formula, symmetry, measured, method, result
orthorhombic CoMnB, Pnma, -, r²SCAN, formation energy per atom -0.32 eV atom⁻¹
PdSe2Br6, P-1, -, HSE, calculated band gap 2.20 eV
NaNbSe2, P63/mmc, -, r2SCAN+rVV10, "calculated smallest direct band-gap energy Eg,dir 1.31 eV"
cubic Li3PS4, P-43m, -, HSE, atomic volume 26.9 A^3/atom
cubic TlNa2Sb, Fm-3m, -, r²SCAN, atomic volume 26.8 A^3/atom
hexagonal Co5Y, P6/mmm, volume = 14.02 Å³/atom (diffraction), r²SCAN, atomic volume 13.8 A^3/atom
orthorhombic VTaB2, Amm2, -, r²SCAN, calculated density 10.35 g/cc; decomposition energy (negative if stable) 30 meV atom⁻¹; cohesive energy (E_coh) 7.12 eV atom⁻¹; electronic DOS g(EF) 0.25 per eV per atom
tetragonal VCuNaF6, P42nm, -, r²SCAN, maximum magnetic moment on an individual atom 1.37 μ_B; μ_0M_s 0.00 T
CdMnI4, C2/m, -, r2SCAN+U+rVV10, magnetic moment per atom 0.00 μ_B/atom
hexagonal Ni3Fe2Ca, P6/mmm, -, r²SCAN, formation energy per atom -0.08 eV atom⁻¹
orthorhombic HgTiB, Cmcm, -, GGA-PBE, magnetic moment per atom 0.00 μ_B/atom
orthorhombic CrMn2I6, Pnnm, -, r2SCAN+U+rVV10, calculated density 5.05 g/cc
Ag2Co2SnS5, C2, -, r²SCAN, maximum magnetic moment on an individual atom 2.21 μ_B; μ_0M_s 0.00 T; energy by which FM order is favored over the best competing order -91 meV per magnetic atom
monoclinic MnAg2O2, C2/m, -, r2SCAN+rVV10, atomic volume 13.0 A^3/atom
Sr3Fe2TeO9, P-3m1, -, r2SCAN+U, maximum magnetic moment on an individual atom 3.83 μ_B; μ_0M_s 0.00 T; energy by which FM order is favored over the best competing order -263 meV per magnetic atom
monoclinic MnC3S, C2/m, -, r2SCAN+rVV10, maximum magnetic moment on an individual atom 4.19 μ_B; μ_0M_s 0.00 T; abs(P(EF)) 0.0 %; energy by which FM order is favored over the best competing order -187 meV per magnetic atom
trigonal NbNaCl6, P312, -, r2SCAN+rVV10, calculated density 2.54 g/cc; decomposition energy (negative if stable) 23 meV atom⁻¹; cohesive energy (E_coh) 3.68 eV atom⁻¹
La2ZnO2Cl4, P-4m2, -, r2SCAN+rVV10, calculated band gap 3.45 eV
FeB-type NiY, -, -, r²SCAN, calculated density 6.10 g/cc; decomposition energy (negative if stable) -28 meV atom⁻¹; cohesive energy (E_coh) 4.76 eV atom⁻¹; electronic DOS g(EF) 0.70 per eV per atom
tetragonal BeLi2P4O12, P-421c, -, DD-RSH-CAM, calculated band gap 11.05 eV
rhombohedral V2CO, R-3m, -, r²SCAN, atomic volume 9.3 A^3/atom
ZrOsSi, P-62m, -, GGA-PBE, atomic volume 16.1 A^3/atom
monoclinic CrNaGe2O6, C2/c, -, r2SCAN+rVV10, calculated density 4.67 g/cc; decomposition energy (negative if stable) -1 meV atom⁻¹; cohesive energy (E_coh) 5.09 eV atom⁻¹
monoclinic ThBi2O4F2, C2/m, -, r²SCAN, calculated density 8.94 g/cc; cohesive energy (E_coh) 5.28 eV atom⁻¹